H4LaY (P4/mmm), 1:1 superlattice; SevenNet-l3i5 (machine-learned potential); volume 13 Å³ per atom
Cu2Sb-type manganese aluminum germanide (P4/nmm), 5 GPa; r2SCAN+rVV10; density of states within about 0.2 eV of the Fermi energy 0.298 states/eV per atom; spin polarisation near the Fermi level 41.65 %; largest local spin magnetic moment μ_spin 2.457 μ_B [expt.: MnAlGe (Cu2Sb type, P4/nmm) at ambient pressure: ordered moment = 1.7 μB (for Mn, M(I) site)]
Mg3Zr2 (R-3m), +1% equibiaxial strain in (0001); r2SCAN; volume 24 Å³ per atom
AlHf2Rh6Sc3 (Immm); MACE-MPA-0 (machine-learned potential); lowest q = 0 optical phonon frequency ν_opt (minus sign if imaginary) 78.11 cm⁻¹
Cl4MgNaRb (I4mm); r2SCAN; volume 27 Å³ per atom
CdGaIrRh (F-43m); PBEsol; single-crystal elastic constant C44 71.91 GPa; ν_H 0.360; polycrystalline P-wave velocity 4.641 km/s; polycrystalline transverse sound velocity 2.171 km/s; Debye characteristic temperature from elastic data 296.5 K
CsCl-type rhodium aluminide, -1% equibiaxial strain in (110); r2SCAN; density 8.274 g/cm³; mean nearest-neighbor separation 2.553 Å; minimum first-shell coordination distance d_min of Al 2.553 Å; maximum distance from Al to its first-shell neighbors 2.583 Å; ε_zz (z normal to the (110) plane) 0.734 % [expt.: unstrained RhAl (Pm-3m): density = 8.1 g/cm³ (X-ray)]
GaSc3 (Pm-3m); LDA; volume 19 Å³ per atom
barium silicide (I41/amd); PET-MAD-S 1.6 (machine-learned potential); volume 26 Å³ per atom [expt.: BaSi2 (P-3m1): volume = 25.20 Å³/atom (diffraction)]
F4N2V (P-1); HSE06+D3(BJ); volume 16 Å³ per atom
NbN (Cm); r2SCAN; density 7.430 g/cm³; mean nearest-neighbor separation 2.088 Å; lattice parameter a 7.082 Å; b lattice parameter 3.035 Å; c lattice constant 4.455 Å; conventional-cell β 93.47 degrees [expt.: NbN (phase not stated): density = 8470 kg/m³]
LiRhTe2 (P-3m1); PBEsol; Debye characteristic temperature from elastic data 257.5 K
AgCu2Ir (P4/mmm); HSE06 (remark: without LO-TO splitting); highest optical phonon frequency at Γ 237 cm⁻¹
MoNi2Pt (Pmm2); PBEsol; K_0 265 GPa
AlAsGaN (P3m1), 3 GPa; HSE06; calculated VBM–CBM gap 0.0 eV
AuF6MgNa (P312); vdW-DF-C09 (remark: doubtful: the cells may be in different spin or electronic states, so their differences needn't come from the stated change); lowest q = 0 optical phonon frequency ν_opt (minus sign if imaginary) -70.64 cm⁻¹
Pd3CuNi2In6 (R-3); PBEsol; K_0 103 GPa
SnTa3 (Cmmm); SOGGA; calculated VBM–CBM gap 0.0 eV [expt.: SnTa3 (A15, Pm-3n): band gap = 0 eV (a metal, no gap)]
CuTe2S (Cm); HSE06; ΔE_f 0.0 eV/atom
Cd3SnTe4 (I-42m); HSE06; calculated VBM–CBM gap 1.2 eV
GaAl2N3 (P-3m1), +2.4% shear strain between [0001] and [1-100]; DD-r2SCANH; calculated minimum direct band gap 5.959 eV [expt.: GaAl2N3 (alloy, P63mc): band gap = 4.87 eV (film, optical transmittance and reflectance)]
AuSbSn (P3m1), 1.5 GPa; HSE06 (remark: without LO-TO splitting); highest optical phonon frequency at Γ 135 cm⁻¹
AgCTaTi (R3m); r2SCAN+rVV10; calculated VBM–CBM gap 0.0 eV
Ag2ZnSiTe4 (I-4); r2SCAN; volume 30 Å³ per atom